Simulation summary

A-type Tb2O3 by PBEsol+SOC → calculated bandgap 0.00 eV [expt.: Tb2O3 (Ia-3): band gap 3.8 eV]
ordered RePtSe2.5Te1.5 [P3m1] by r2SCAN+SOC → calculated bandgap 0.00 eV
chalcopyrite LiInTe2 [I-42d] by HSE06@PBE → calculated bandgap 2.21 eV [expt.: band gap 1.46 eV (chalcopyrite)]
CrB2 [R-3m], +2.4% (10-10) biaxial strain by LDA (VWN) → calculated bandgap 0.00 eV [expt.: unstrained CrB2 (P6/mmm): band gap 0 eV (a metal, no gap)]
Fe5NiSi2 [P-4m2] by PBEsol+DMFT → calculated bandgap 0.00 eV
Hf4Mo [Fmmm] by r2SCAN → calculated bandgap 0.00 eV
TaNb2Co8Al [R3m] by SCAN → calculated bandgap 0.00 eV
Pd2CuSn4 [R-3m], +1% biaxial strain in the (11-20) plane by optB88-vdW → calculated bandgap 0.00 eV
CsLi2Cl3 [P-4m2], in the CsLi2Br3 lattice by PBEsol → calculated bandgap 4.86 eV
GeSe2 [I-42d], 6 GPa by r2SCANh → calculated bandgap 1.70 eV [expt.: GeSe2 (amorphous) at ambient pressure: optical gap 2.18 eV (298 K, Tauc gap)]
LiSc2BiO6 [R3], -2.25% (0001) biaxial strain by r2SCAN+rVV10+SOC → calculated bandgap 2.83 eV
RhTi4Al5 [P4/mmm] by LDA → calculated bandgap 0.00 eV
Mg2TiSiN4 [Pmn21], +1.5% biaxial strain in the (001) plane by HSE06 → calculated bandgap 3.90 eV
orthorhombic inverse perovskite Ca3SiO [Pnma], uniaxial ε_[100] = -2.25%, ε⊥ = 0 by HSE06 → calculated bandgap 0.57 eV [expt.: unstrained Ca3SiO (Pnma): band gap 0.87 eV (powder, diffuse reflectance)]
Ti4Mn [I4/m] by r2SCAN+rVV10 → calculated bandgap 0.00 eV
C4O2S4 [P21/c], at 0.5 GPa by HSE06+D3 → calculated bandgap 3.53 eV
Mn3Fe3PdNi [C2/m] by MS-PBEl → calculated bandgap 0.00 eV
CuInSn2O6 [R3], -3% strain applied along the [0001] axis by HSE06 (remark: doubtful) → calculated bandgap 0.42 eV
ordered Mg0.2Cd0.8S0.6Se0.4 [R3m] by r2SCAN → calculated bandgap 1.28 eV
Be2CuAlTe4 [I-42m] by HSE06 → calculated bandgap 2.37 eV
Ta2Pd4Au3 [C2/m] by r2SCAN → calculated bandgap 0.00 eV
HfAu4Hg [C2/m] by HISS → calculated bandgap 0.00 eV
wurtz-stannite MgCu2SiSe4 by LMBJ → calculated bandgap 1.66 eV
Na2ScAsSe2S2 [P2/m] by CAM-B3LYP → calculated bandgap 4.24 eV